Computed values

Compound	Space group	Case	Theory	Remark	Result	expt.
FeNi$_3$	R$\bar{3}$m	under biaxial strain of -1% in the (0001) plane	PBEsol	-	strain normal to the (0001) plane 0.528 %	-
FeGe2	Fmmm	-	PBE	-	density of states within about 0.4 eV of the Fermi level 0.450 states/eV per atom; largest spin moment on one atom 1.354 μB	FeGe2 (tetragonal Al2Cu type, I4/mcm): ordered moment = 1.2 μB (for Fe)
aluminum nitride (AlN)	-	under biaxial strain of -1.5% in the (0001) plane	PBE	-	calculated band gap 4.36 eV	unstrained AlN (wurtzite, P63mc): band gap = 6.2 eV (300 K, direct)
ordered Ba$_{0.5}$Sr$_{0.5}$ZrO$_3$	P4/mmm	+1.6% [100] uniaxial strain, lateral dimensions fixed	PBEsol	doubtful: the result may have an error that comes from the set-up or the analysis	electron effective mass 0.49 m_e	-
BeS2	Cccm	-	SCAN	-	hole mass (harmonic mean over directions) 0.281 m_e	-
In$_3$PAs$_2$	Pmm2	under biaxial strain of +1% in the (001) plane	MACE-MPA-0 (machine-learned potential)	-	lowest optical phonon at the zone centre (negative if imaginary) 39.86 cm⁻¹	-
hafnium silicate (HfSiO$_4$)	Fmmm	under biaxial strain of +1.2% in the (100) plane	MACE-MPA-0 (machine-learned potential)	-	energy relative to the unstrained cell 2.569 meV/atom; mean in-plane stress, positive in tension 1.444 GPa	-
Gd$_2$AsO$_2$	I4/mmm	-	MACE-MPA-0 (machine-learned potential)	without LO-TO splitting	highest zone-center phonon 524 cm-1	-
SnInAu$_2$	P4/mmm	-	r²SCAN+rVV10	-	mean Fermi velocity 12.00 10⁵ m/s	-
rhombohedral AlBi₂O₆Ti	R3̄, No. 148	-	LDA	-	density of states within about 0.2 eV of the Fermi level 0.332 states/eV per atom	-
thallium lead iodide (TlPbI$_3$)	Cmcm	-	PBE	without LO-TO splitting	highest zone-center phonon 97 cm-1	-
CrY$_2$MgO$_6$	P2$_1$/c	-	r2SCAN	-	magnetic moment 0.20 μB/atom	-
PbGe$_2$SnTe$_5$	P3m1	pressurized to 1 GPa	rev-vdW-DF2	-	volume 29.4 Å³/atom	-
ordered Al$_3$Si$_{0.5}$Ge$_{0.5}$	P$\bar{6}$m2	uniaxial strain ∥ [1$\bar{1}$00]: -1.5%	PBE	-	lattice constant a 5.637 Å; lattice constant c 4.776 Å; density 3.277 g/cm³; mean distance to the nearest neighbour 2.800 Å; shortest distance from Ge to its first shell of neighbours 2.803 Å; longest distance from Ge to its first shell of neighbours 2.911 Å	-
Hf$_2$P	P$\bar{6}$2m	-	r2SCAN	-	lattice constant a 7.056 Å; lattice constant c 3.695 Å; density 12.13 g/cm³; mean distance to the nearest neighbour 2.680 Å; shortest distance from P to its first shell of neighbours 2.573 Å; longest distance from P to its first shell of neighbours 2.886 Å	-
cadmium selenide (CdSe)	F$\bar{4}$3m	using the CdS cell parameters	HSE06@PBE	-	calculated band gap 1.64 eV	unstrained CdSe (zincblende, F-43m): band gap = 1.7 eV (300 K)
cesium hexachloropalladate(IV) (Cs$_2$PdCl$_6$)	Fm$\bar{3}$m	-	GW (G0W0@PBE)	-	calculated smallest direct gap 3.770 eV	-
Ga$_2$BAsSb$_2$	Imm2	-	r2SCAN	-	density of states within about 0.2 eV of the Fermi level 0.054 states/eV per atom	-
stannous fluoride (SnF$_2$)	P4$_1$2$_1$2	under biaxial strain of +2% in the (110) plane	PBE	-	static dielectric constant 13.1	-
SnLa$_2$SrO$_6$	R32	-	LAK	-	calculated smallest direct gap 2.097 eV	-
half-Heusler SnPdHf	-	-	LDA	-	volume 20.2 Å³/atom	volume = 20.83 Å³/atom (diffraction)
Mg3ZnO4	Pm-3m	-1.6% biaxial strain in the (001) plane	SCAN	-	energy relative to the unstrained cell 5.648 meV/atom; mean in-plane stress, positive in tension -6.011 GPa	-
ordered In$_{0.125}$Ga$_{0.75}$Al$_{0.125}$N	Cm	uniaxial strain ∥ [100]: +1.5%	HSE06@PBE	-	calculated smallest direct gap 2.627 eV	-
Zr$_2$Ca$_3$O$_7$	I4/mmm	-	PBEsol	-	hole mass (harmonic mean over directions) 1.367 m_e	-